Q: What does r2SCAN+rVV10 give for the (100) surface of RbKZn3Te4 in Ima2?
A: The ionisation energy is 2.95 eV.

Q: What does r2SCAN+rVV10 give for HgZn4Te5(100) surface in P2_1?
A: The ionisation energy is 5.38 eV.

Q: What does r2SCAN give for the (001) surface of LiNb3O5F6 in C2/c?
A: The ionisation energy is 7.89 eV.

Q: What does r2SCAN+rVV10 give for Cs3TaSb8(100) surface in C2?
A: The ionisation energy is 3.51 eV.

Task: estimate the r2SCAN+rVV10 result for the (110) surface of Hg4Se3S in Pmn21.
Answer: ionisation energy 5.49 eV

Q: What does r2SCAN give for CoF2(111) surface in Pa-3?
A: The ionisation energy is 6.33 eV.

Task: estimate the r2SCAN+rVV10 result for InAlAs2(11-20) surface in R3m.
Answer: ionisation energy 5.32 eV

Task: estimate the r2SCAN+D4 result for HBr(010) surface in Pnma.
Answer: ionisation energy 7.69 eV

Task: estimate the r2SCAN result for Cs5Ta2Nb3O10F10(001) surface in I4/m.
Answer: ionisation energy 5.02 eV

Task: estimate the r2SCAN result for La2FeRhO6(112) surface in P2_1/c.
Answer: ionisation energy 5.05 eV

Q: What does r2SCAN+rVV10 give for TlI3(10-10) surface in P-3c1?
A: The ionisation energy is 6.08 eV.

Task: estimate the r2SCAN result for cubic CdO2(100) surface.
Answer: ionisation energy 4.84 eV

Q: What does r2SCAN give for KBa2V4Si2N11(110) surface in P4bm?
A: The ionisation energy is 3.25 eV.

Q: What does r2SCAN give for Cs2LiTaO4(010) surface in Cmc2_1?
A: The ionisation energy is 4.27 eV.

Task: estimate the r2SCAN result for the (11-20) surface of Si4BC4P in R3m.
Answer: ionisation energy 5.34 eV

Q: What does r2SCAN give for TlCuZrS3(010) surface in Cmcm?
A: The ionisation energy is 4.00 eV.

Q: What does r2SCAN give for TlAu2InTe4(010) surface in I222?
A: The ionisation energy is 5.68 eV.

Q: What does r2SCAN+rVV10 give for the (0001) surface of CaBi2O4 in R-3m?
A: The ionisation energy is 4.72 eV.

Q: What does r2SCAN give for the (001) surface of ramsdellite TiO2 in Pnma?
A: The ionisation energy is 7.90 eV.
When TiO2 (P42/mnm) is measured, the ionisation energy is 7.57 eV (single crystal, (001) face, UPS work function plus XPS valence-band edge).

Q: What does r2SCAN give for TlAlGeSiO6(101) surface in I4_1/a?
A: The ionisation energy is 6.36 eV.

Q: What does r2SCAN give for Be2GeO4(110) surface in I-42m?
A: The ionisation energy is 8.15 eV.

Q: What does r2SCAN give for SrGd2O4(001) surface in Pnma?
A: The ionisation energy is 5.10 eV.

Q: What does r2SCAN give for the (10-1) surface of HfZr5N8 in P21/m?
A: The ionisation energy is 4.97 eV.

Q: What does r2SCAN give for YOF(121) surface in P4/n?
A: The ionisation energy is 6.20 eV.

Q: What does r2SCAN give for the (010) surface of LiCaCuSiS4 in Pc?
A: The ionisation energy is 5.27 eV.

Task: estimate the r2SCAN result for Ge2As2S7(001) surface in P-1.
Answer: ionisation energy 6.80 eV

Task: estimate the r2SCAN+rVV10 result for the (0001) surface of GeAs2Se4 in R-3m.
Answer: ionisation energy 5.37 eV

Task: estimate the r2SCAN result for InAl3P4(102) surface in I-42m.
Answer: ionisation energy 5.88 eV

Task: estimate the r2SCAN result for Mg4P6N12Te(11-20) surface in P6_3mc.
Answer: ionisation energy 5.19 eV

Q: What does r2SCAN give for TlSc2PS2(0001) surface in P-3m1?
A: The ionisation energy is 3.78 eV.

Q: What does r2SCAN+U give for NiMnF6(01-12) surface in R-3?
A: The ionisation energy is 9.59 eV.

Q: What does r2SCAN give for the (010) surface of Cs2ICl5 in P21/m?
A: The ionisation energy is 6.21 eV.